GGA-PBEsol gives Ga5AlAs4N2 (P3m1) an elastic Debye temperature θD of 328.2 K. GGA-PBEsol predicts that LaRuC2 (Cmcm) has a bulk modulus K of 166 GPa. HSE06 hybrid DFT gives Cu1 Pt1 Ti1 (P63/mmc) (using the TiIrPt cell parameters) an average DOS within approximately ±0.2 eV of the Fermi level of 0.624 states/eV per atom. r2SCAN meta-GGA gives Cd1 F6 Ga1 In1 (P312) ((0001) plane strained biaxially by +1.2%) an average volume per atom of 17.1 Å³/atom. MACE-MPA-0 (machine-learned potential) gives Al1 Cl6 Li1 Rb2 (Fm-3m) (remark: without LO-TO splitting) a highest-frequency Γ mode without LO–TO splitting of 329 cm⁻¹. GGA-PBEsol gives Cr1 Ni8 V1 (P4/m) ((001) plane strained biaxially by +1.2%) an average DOS within approximately ±0.2 eV of the Fermi level of 1.303 states/eV per atom, an E_strained − E_unstrained of 2.515 meV atom⁻¹ and a mean in-plane stress σ∥ (positive = tensile) of 3.154 GPa. MS1 gives Hf1 Sc2 Se4 (Cmmm) an average volume per atom of 22.7 Å³/atom. MACE-MPA-0 (machine-learned potential) gives As1 Ge4 P3 (I4mm) a softest optical mode frequency at q = 0 (negative if unstable) of 79.88 cm⁻¹. BLYP gives In2 La3 (Immm) ((010) plane strained biaxially by -3.6%) (remark: doubtful: it relaxed to a cell whose proportions differ from the given one's by over 8%) a calculated energy band gap of 0.00 eV. LDA+SOC predicts that Ce1 Mg1 Sn1 (I4/mmm) ((100) plane strained biaxially by +3%) has an average DOS within approximately ±0.2 eV of the Fermi level of 3.458 states/eV per atom, a maximum atom-resolved spin moment of 0.714 Bohr magnetons and a highest atom-resolved orbital moment mL in absolute value of 0.868 Bohr magnetons. In the lab, unstrained Ce1 Mg1 Sn1 (Pnma) shows an ordered moment of 1.45 μB (for Ce, 2 K, neutron powder diffraction). PET-OMAD-S (machine-learned potential) predicts that Al1 Cu1 Ir1 Nb1 (F-43m) has a bulk modulus K of 192 GPa. PET-OMat-S (machine-learned potential) predicts that Pt3 Si1 Y2 (R-3m) has an average volume per atom of 18.3 Å³/atom. r2SCAN meta-GGA predicts that Mo2 Nb4 W3 (P-3m1) has a calculated energy band gap of 0.00 eV. DFT-LDA predicts that Zr3Te2Se (R32) has an average volume per atom of 21.7 Å³/atom. r2SCAN meta-GGA predicts that Ge1 O4 Ti1 (I41/a) has a highest Γ-point phonon frequency of the simulation cell of 810.7 cm⁻¹. GGA-PBEsol gives As1 Ba4 Br2 Rh1 (P2/m) (remark: doubtful) a static dielectric constant of 23.1. r2SCAN meta-GGA predicts that Ta2Cu3IrAl2 (P4mm) has a calculated energy band gap of 0.00 eV. GGA-PBEsol predicts that Y4Sc (I4/m) has a (ρλ)_ab of 14.77 10⁻¹⁶ Ω m², a ρλ along the c-axis of 9.839 10⁻¹⁶ Ω m², a Voigt-Reuss-Hill Poisson ratio ν_VRH of 0.268, a longitudinal wave speed cL in a polycrystal of 4.080 km s⁻¹, a S-wave velocity of the polycrystalline material of 2.299 km s⁻¹ and an elastic Debye temperature θD of 247.0 K. r2SCAN+D3(BJ) gives LiCd2InSe2S2 (Fmm2) a calculated energy band gap of 1.81 eV. HSE06 hybrid DFT gives MgScAu2Si2 (P-6m2) an average DOS within approximately ±0.2 eV of the Fermi level of 0.287 states/eV per atom, a VRH shear modulus G of 58.16 GPa, a Hill Young's modulus EH of 148.3 GPa, an elastic stiffness coefficient c11 of 220.7 GPa, an elastic stiffness coefficient c12 of 91.91 GPa and an elastic stiffness coefficient c13 of 60.80 GPa. vdW-DF-C09 predicts that Cl2 F1 Rb1 (P4/mmm) (+0.5% strain applied along the [100] axis) has an E_strained − E_unstrained of 0.053 meV atom⁻¹ and a σ (uniaxial, tension positive) of 0.136 GPa. r2SCAN meta-GGA predicts that Ag2 Ba1 F8 Ti1 (P2/m) has a calculated Eg (direct) of 2.272 eV. HSE06 hybrid DFT predicts that Au1 In2 Ir1 Mg4 (P-6m2) has a ΔEf of -0.39 eV per atom. HSE06 hybrid DFT gives Ag3 Sn1 (P63/mmc) (remark: doubtful: it includes the strain energy of another functional's geometry) a ΔEf of -0.02 eV per atom. Experiment gives Ag3 Sn1 (ε, Pmmn) a formation enthalpy of -16.7 kJ/mol (298 K, nominal composition Ag0.744Sn0.256, tin solution calorimetry). GGA-PBEsol predicts that As1 P1 Si1 Zn1 (Cc) has a ΔEf of -0.24 eV per atom. HSE06 hybrid DFT predicts that Ta2Nb2Fe (I4/mmm) has an average volume per atom of 16.7 Å³/atom. r2SCAN+D3(BJ) gives Al2 Mg1 O6 Zn2 (R3m) an effective mass of electrons of 0.33 m₀. PET-OMat-S (machine-learned potential) gives Rh9 Ta2 Ti1 (P-3m1) a ΔEf of -0.62 eV per atom. HSE12 gives Au1 Ru1 Sc1 Zr1 (P4mm) (using the ScZrRuRh cell parameters) an average DOS within approximately ±0.2 eV of the Fermi level of 0.412 states/eV per atom. LDA (VWN) predicts that As2 P1 S3 Sc6 (C2/m) has an average DOS within approximately ±0.4 eV of the Fermi level of 0.408 states/eV per atom. r2SCAN meta-GGA predicts that Au1 Bi3 Co1 (P21/m) ((001) plane strained biaxially by +2%) has a softest optical mode frequency at q = 0 (negative if unstable) of 25.72 cm⁻¹. GFN1-xTB (tight binding) gives Si1 Sn1 (P63mc) ((0001) plane strained biaxially by -0.5%) an E_strained − E_unstrained of 0.402 meV atom⁻¹ and a mean in-plane stress σ∥ (positive = tensile) of -0.490 GPa.